First-principles data

Crystal, Space group, Method, Bulk modulus [GPa], experimental value
orthorhombic PdSe2, "Pbca, #61", r2SCAN+rVV10, 45, -
La3SbN2, "P2_1/m, #11", r²SCAN, 34, -
alpha-cristobalite SiO2, "P4_12_12, #92", r²SCAN, 15, "bulk modulus 16.4 GPa (single crystal, Brillouin scattering)"
Rb2Hg3Sn2S8, "P2_1/c, #14", r2SCAN+rVV10, 20, -
Sc5C, "R-3m, #166", r²SCAN, 68, -
Y4InN3, "P6_3/mmc, #194", r²SCAN, 118, -
AgMgInSe3, "Cm, #8", r2SCAN+rVV10, 52, -
Sm6RuO12, "R-3, #148", r²SCAN, 146, -